Computed values

| Formula | Space group | System | Functional | Remark | Calculated smallest valence-to-conduction band gap at the same k-point [eV] | lab value |
|---|---|---|---|---|---|---|
| ordered Sc<sub>0.5</sub>In<sub>0.5</sub>N | No. 123 | +1.5% uniaxial strain along [001], other dimensions held | GW (G₀W₀@LDA) | - | 1.596 | - |
| HgCd3S3Se | P3m1 | - | optB88-vdW | - | 0.214 | - |
| ordered Ge<sub>1.5</sub>Si<sub>1.5</sub>N<sub>4</sub> | No. 9 | - | HSE06@PBE | - | 4.790 | - |
| chalcopyrite magnesium silicon nitride | - | - | hybrid DFT (HSE06) | - | 4.937 | MgSiN2 (Pna21): smallest direct gap = 6.35 eV (film, optical transmittance) |
| GeSi5C6 | P3m1 | - | DFT (r2SCAN) | - | 3.538 | - |
| ordered Sn<sub>0.5</sub>Si<sub>0.5</sub>O<sub>2</sub> | No. 3 | - | DFT (PBEsol) | - | 2.677 | - |
| ZrPI | No. 156 | - | GW (G₀W₀@LDA) | - | 2.378 | - |
| ScGaO<sub>3</sub> | No. 8 | - | GLLB-SC | - | 5.254 | - |
| gallium nitride | - | at 3 GPa | HSE06+SOC | - | 3.064 | GaN (P63mc) at ambient pressure: band gap = 3.36 eV (bulk) |
| ordered Zr<sub>0.5</sub>Ti<sub>0.5</sub>Se<sub>2</sub> | No. 115 | - | PBEsol+U | doubtful: the gap is so narrow that the bands may be crossed or inverted | 0.151 | - |
| HfSnGe2O8 | I-4m2 | - | PBE0@PBE | - | 4.527 | - |
| ordered Ga<sub>0.5</sub>Al<sub>1.5</sub>O<sub>3</sub> | No. 148 | -1.5% uniaxial strain along [0001] | PBE0@PBE | - | 7.544 | Ga0.5Al1.5O3 (alloy, R-3c): band gap = 7.88 eV (film, XPS energy-loss onset) |
| ordered Ga<sub>0.75</sub>Al<sub>0.25</sub>N | No. 166 | +0.75% biaxial strain in the (0001) plane | rVV10 | - | 1.147 | Ga0.75Al0.25N (alloy, P63mc): band gap = 3.95 eV (film, 106 nm, 300 K, spectroscopic ellipsometry) |
| ordered Ga<sub>0.75</sub>Al<sub>0.25</sub>P | No. 38 | at 1.5 GPa | rSCAN | - | 1.931 | - |
| ordered AlP<sub>0.5</sub>As<sub>0.5</sub> | No. 160 | - | GW (G₀W₀@PBE) | - | 2.965 | - |
| calcium fluoride | No. 225 | - | PBE+D3 | - | 7.424 | smallest direct gap = 12.1 eV (far-UV reflectance) |
| Zr2TiGeO8 | Cm | - | DFT (PBEsol) | - | 3.519 | - |
| ordered InTe<sub>0.25</sub>Se<sub>0.25</sub>S<sub>0.5</sub> | No. 156 | +1% biaxial strain in the (0001) plane | HSE06@PBE | - | 0.676 | - |
| AgCuO | P4322 | on the lattice of InCuO | DFT (r2SCAN) | - | 0.336 | - |
| ScSr2TaO6 | Pmm2 | - | hybrid DFT (HSE06) | - | 2.884 | - |
| CdI2-type hafnium diselenide | - | +1.5% biaxial strain in the (0001) plane, other dimensions held | r2SCAN0 | - | 2.976 | unstrained HfSe2 (1T, P-3m1): smallest direct gap = 2.02 eV (reflectivity) |
| kyawthuite (bismuth antimonate) | - | +2% biaxial strain in the (001) plane | HSE06@PBE | doubtful: the k-points may have missed a band edge, or a crossing of bands | 4.197 | - |
| GeSi<sub>2</sub>O<sub>6</sub> | No. 21 | -1.5% biaxial strain in the (001) plane | hybrid DFT (HSE06) | - | 6.582 | - |
| zinc metastannate | No. 12 | - | PBE+D3(BJ) | - | 1.760 | ZnSnO3 (R-3): band gap = 3.7 eV (powder, optical absorption) |